Computed values

According to r2SCAN+rVV10, the (001) surface of eta-AuSn4 (space group Ccce) (13.1 Å film) has a calculated electronic band gap of 0.0 eV. According to PBE0@PBE, the (11-20) surface of Zn2SSe (space group R3m) (7.8 Å film) has a calculated electronic band gap of 4.0 eV. In experiments on SnS2 (P-3m1), the band gap is 2.27 eV (monolayer). According to PBE0@PBE, a freestanding sheet of 1T-SnS2 (1 layer) has a calculated electronic band gap of 3.1 eV. At the GLLB-SC level, a freestanding sheet of ZrS2 shows a calculated electronic band gap of 2.4 eV. According to HSE06@PBE, the (0001) surface of β-Ge3N4 (space group P63/m) (7.7 Å film) has a calculated electronic band gap of 2.1 eV. At the PBE level, the (11-20) surface plane of HfVN2 (space group P-6m2) (7.3 Å film) shows a calculated electronic band gap of 0.0 eV. According to LDA, Ga2Al2NAs2P (space group Cm) has a calculated electronic band gap of 0.4 eV. In the lab, bulk SnSe2 (P-3m1) shows a band gap of 1.0 eV. At the vdW-DF-cx level, a sheet of 1T-SnSe2 (space group P-3m1) (1 layer) shows a calculated electronic band gap of 0.7 eV. At the HSE06@PBE level, CsRbSe3 (space group Cmc21) shows a calculated electronic band gap of 1.3 eV. According to revPBE+D3(BJ), the (010) surface of AlGa5P6 (space group Cm) (17.5 Å film) has a calculated electronic band gap of 1.2 eV. According to r2SCAN, the (010) surface plane of Ta3WMo2 (space group Amm2) (6.4 Å film) has a calculated electronic band gap of 0.0 eV. At the HSEsol level, Sc2AlGaO6 (space group R3) shows a calculated electronic band gap of 6.1 eV. In experiments on bulk MgSiO3 (enstatite, Pbca), the band gap is 8.8 eV (300 K, normal-incidence specular reflectance). At the HSE06@PBE level, the (0001) surface plane of akimotoite (MgSiO3) (13.7 Å film) shows a calculated electronic band gap of 5.4 eV. At the r2SCAN level, the (110) surface of TaRu2Al (space group P4/mmm) (6.5 Å film) shows a calculated electronic band gap of 0.0 eV. At the PBE level, the (100) surface of TiTaGe2Si2 (space group C2) (6.5 Å film) shows a calculated electronic band gap of 0.0 eV. As measured, bulk CrSb2 (marcasite, Pnnm) has a band gap of 0.07 eV. At the PBE level, the (101) surface plane of CuAl2-type CrSb2 (6.5 Å film) shows a calculated electronic band gap of 0.0 eV.